Computed values

DFT-PBEsol predicts that Li2TlNbO4 (I-42m) has an energy of formation of -2.11 eV per atom.
DFT-PBEsol predicts that In3O (R-3c) has an energy of formation of -0.42 eV per atom.
RPA@r2SCAN gives tetragonal MnSbTi (P4/nmm) an energy of formation of -0.36 eV per atom.
rev-vdW-DF2 predicts that cubic Mo6PdRh (Pm-3) (remark: doubtful: it includes the strain energy of another functional's geometry) has an energy of formation of 0.05 eV per atom.
DFT-PBEsol predicts that KAgC2N2 (R-3m) has an energy of formation of 0.05 eV per atom. Experimentally, KAgC2N2 (P-31c) has a formation enthalpy of -16.3 kJ/mol (298.15 K).
SOGGA gives orthorhombic Ag2AlCu4 (Imm2) an energy of formation of -0.01 eV per atom.
DFT-PBEsol predicts that monoclinic AlKTe2 (C2/c) has an energy of formation of -0.73 eV per atom.
BEEF-vdW gives orthorhombic Au2Sn2Te3 (Cmce) (remark: doubtful: it includes the strain energy of another functional's geometry) an energy of formation of -0.10 eV per atom.
r2SCAN+rVV10 predicts that Cd4SnS3Te2 (R3m) has an energy of formation of -0.53 eV per atom.
SevenNet-0 (machine-learned potential) gives orthorhombic Al2FeV (Cccm) (remark: doubtful: it relaxed to a cell whose proportions differ from the given one's by over 8%) an energy of formation of -0.23 eV per atom.
DFT (r2SCAN) gives tetragonal Ga5RhU (P4/mmm) an energy of formation of -0.47 eV per atom.
hybrid DFT (HSE06) predicts that UAgAl (P63/mmc) (remark: doubtful: it includes the strain energy of another functional's geometry) has an energy of formation of -0.24 eV per atom.
DFT-PBEsol predicts that orthorhombic IrMo3Ta4 (Pmmm) has an energy of formation of -0.32 eV per atom.
DFT (LDA) predicts that monoclinic NaHS (sodium bisulfide) (P21/m) has an energy of formation of -0.80 eV per atom. Measurements on NaHS (R-3m) find a formation enthalpy of -238.9 kJ/mol (298.15 K).
mBEEF gives tetragonal Al5Co2Ni2Pt (I4mm) (remark: doubtful: it includes the strain energy of another functional's geometry) an energy of formation of -0.82 eV per atom.
hybrid DFT (HSE06) predicts that tetragonal AlCuNi2 (P4/mmm) (remark: doubtful: it includes the strain energy of another functional's geometry) has an energy of formation of -0.39 eV per atom. Measurements on AlCuNi2 (alloy, Pm-3m) find a formation enthalpy of -155.6 kJ/mol (high-temperature direct reaction calorimetry).
TPSS predicts that trigonal AsGa6NP4 (P3m1) (remark: doubtful: it includes the strain energy of another functional's geometry) has an energy of formation of -0.27 eV per atom.
SCAN gives tetragonal Al2MnNi (P4/mmm) (remark: doubtful: it includes the strain energy of another functional's geometry) an energy of formation of -0.58 eV per atom.
OFR2 gives rhombohedral AsTe2 (R-3m) (remark: doubtful: it includes the strain energy of another functional's geometry) an energy of formation of 0.08 eV per atom.
vdW-DF-cx gives rhombohedral FePd (iron palladium) (R-3m) an energy of formation of 0.04 eV per atom.
hybrid DFT (HSE06) predicts that tetragonal F6LaNaRb2 (I4/m) (remark: doubtful: it includes the strain energy of another functional's geometry) has an energy of formation of -3.41 eV per atom.
DFT (r2SCAN) gives triclinic Cd2PbSe4Zn (P1) (P1 site ordering, fraction of unlike pairs = 54%) an energy of formation of -0.67 eV per atom.
DFT (r2SCAN) predicts that tetragonal Ba2Ni3P8Pd (P-4m2) has an energy of formation of -0.75 eV per atom.
DFT (r2SCAN) gives monoclinic Cd3Se2Sn2Te3 (C2/m) an energy of formation of -0.42 eV per atom.